Calculated properties

When Sn on the Al site (5-fold site) in andalusite (Al2SiO5) (1 out of 8) is calculated with PBE+D3(BJ) (remark: doubtful: it includes the strain energy of another functional's geometry), the ΔE_sub is 7.04 eV.

When EuCd2As2 (P-3m1, No. 164) is calculated with GGA-PBE, the lattice constant a is 4.508 Å, the c is 7.253 Å, the crystal density is 6.851 g/cm^3, the average nearest-neighbor distance is 2.829 Å and the separation of the closest pair of atoms is 2.753 Å. Experiment gives it a = 4.441, c = 7.329 Å (trigonal P-3m1, powder XRD).

We ran AM05 on Li2NbBiO6 (R-3, No. 148) and found that its hole effective mass mh* harmonically averaged over directions is 2.228 m0.

When MgSnN2(11-20) surface (P3m1, No. 156) (film thickness 8.6 Å) is calculated with vdW-DF2, the E_vac − E_CBM is 5.01 eV.

When FeB-type TiSi (Pnma) is calculated with DFT-LDA, the density of states within about 0.2 eV of the Fermi energy is 0.291 states/eV per atom.

We ran MACE-MPA-0 (machine-learned potential) on ScInO3 (R3c, No. 161) and found that its volume is 12.6 Å^3/atom.

When a (100)-oriented surface of stishovite (SiO2) (film thickness 8.5 Å) is calculated with HSE06@PBE, the theoretical direct band gap is 6.513 eV. Experimentally, bulk SiO2 (P42/mnm) has an optical gap of 8.75 eV (single crystal, 290 K, optical absorption threshold).

We ran GGA-PBEsol on the (010) surface of SnGe5 (Imm2) (18.5 Å film, hydrogen-capped) and found that its VBM depth below vacuum is 4.13 eV.

When PdTe2(111) surface (Pa-3, No. 205) (film thickness 3.8 Å) is calculated with r2SCAN meta-GGA, the surface formation energy is 0.61 J m-2.

We ran HSE06 hybrid DFT on a neutral O interstitial in ZrTi3O8 (Cm) (36-atom cell) and found that its theoretical max. energy gap near EF is 3.850 eV and its theoretical energy gap between occupied and unoccupied states is 3.850 eV.

When the (100) surface of rutile GeO2 (P42/mnm) (11.0 Å film) is calculated with HSE06@PBE, the E_vac − E_CBM is 5.78 eV.

We ran GGA-PBE on VMoN2(10-10) surface (P-3m1, No. 164) (film thickness 4.9 Å) and found that its E_vac − EF is 4.56 eV.

When a 2D slab of GeTiO3 (R-3, No. 148) (2-layer) is calculated with rev-vdW-DF2, the average nearest-neighbor distance is 1.933 Å, the distance between the outermost atomic planes is 10.67 Å and the average interlayer distance d is 6.564 Å.

When hexagonal ZnTe(11-20) surface (P63mc, No. 186) (film thickness 6.4 Å) is calculated with PET-MAD-S 1.6 (machine-learned potential), the surface formation energy is 0.34 J m-2. Experimentally, ZnTe (F-43m) has a surface energy of 0.56 J/m² ((110) face, fracture energy, fracture experiments).

When a 2D slab of TiSnS2Se2 (P2/m, No. 10) (1 ML) is calculated with PBE+D3(BJ), the cleavage energy Ecl is 0.39 J m-2.

When TiTaSi4(110) surface (F222, No. 22) (film thickness 8.3 Å) is calculated with r2SCAN meta-GGA, the surface formation energy is 2.55 J m-2.